Task: estimate the r2SCAN result for PtAg8 (I4/mmm).
Answer: total magnetic moment per atom 0.00 μB per atom

Q: What does r2SCAN give for Ba9In3O2 (P-3m1) (remark: the magnetic order is undecided)?
A: The total magnetic moment per atom is 0.16 μB per atom.

Task: estimate the r2SCAN result for CoGeMn2 (Imm2, No. 44).
Answer: total magnetic moment per atom 0.00 μB per atom
In experiments on CoGeMn2 (F-43m), the saturation moment per atom is 0.7475 μB (polycrystal, 5 K, SQUID).

Task: estimate the r2SCAN result for Gd2(CN2)NBr (Cmmm) (remark: the magnetic order is undecided).
Answer: total magnetic moment per atom 0.00 μB per atom

Task: estimate the HSE06 result for AgInMg2S4 (I-42m, No. 121).
Answer: total magnetic moment per atom 0.00 μB per atom

Q: What does r2SCAN give for Cr8Ru (R-3, No. 148)?
A: The total magnetic moment per atom is 0.00 μB per atom.

Q: What does r²SCANh give for Bi2NiO6 (P42/mnm) (remark: the magnetic order is undecided)?
A: The total magnetic moment per atom is 0.00 μB per atom.

Q: What does r2SCAN give for F7V2 (Pbcn, No. 60) (remark: the magnetic order is undecided)?
A: The total magnetic moment per atom is 0.33 μB per atom.

Task: estimate the r²SCAN+rVV10 result for MoSeTe (P63mc, No. 186).
Answer: total magnetic moment per atom 0.00 μB per atom

Task: estimate the r2SCAN result for Ag3GaO8P2 (C2/m, No. 12).
Answer: total magnetic moment per atom 0.00 μB per atom

Q: What does r2SCAN give for Mo2Ni3O11Te (C2/m, No. 12)?
A: The total magnetic moment per atom is 0.00 μB per atom.

Task: estimate the r2SCAN result for SrRhF6 (P-1) (remark: the magnetic order is undecided).
Answer: total magnetic moment per atom 0.12 μB per atom

Q: What does PBE0 give for Cd2O5Te (C2/c, No. 15)?
A: The total magnetic moment per atom is 0.00 μB per atom.

Q: What does r²SCANh give for alpha-O3SiSr (C2/c, No. 15)?
A: The total magnetic moment per atom is 0.00 μB per atom.

Q: What does r2SCAN give for GeSc3Te2 (Fddd, No. 70)?
A: The total magnetic moment per atom is 0.00 μB per atom.

Q: What does r2SCAN give for C5Zr6 (C2/m, No. 12)?
A: The total magnetic moment per atom is 0.00 μB per atom.

Q: What does r2SCAN give for BaInPd2Sn (P4/nmm, No. 129)?
A: The total magnetic moment per atom is 0.00 μB per atom.

Task: estimate the r2SCAN result for As3SiTi2 (P-4m2, No. 115).
Answer: total magnetic moment per atom 0.00 μB per atom

Q: What does HSE06 give for Ba2InSbO6 (Fm-3m)?
A: The total magnetic moment per atom is 0.00 μB per atom.

Q: What does r²SCAN+rVV10 give for rhombohedral perovskite BaCeO3?
A: The total magnetic moment per atom is 0.00 μB per atom.

Task: estimate the r2SCAN result for LiCd2InSe4 (Cm).
Answer: total magnetic moment per atom 0.00 μB per atom

Task: estimate the r2SCAN result for Al4W (Cmmm, No. 65) (remark: the magnetic order is undecided).
Answer: total magnetic moment per atom 0.15 μB per atom

Q: What does r2SCAN give for In2NSr6 (Fm-3m, No. 225)?
A: The total magnetic moment per atom is 0.27 μB per atom.

Q: What does HSE06 give for Na3ScBr6 (P-31c)?
A: The total magnetic moment per atom is 0.00 μB per atom.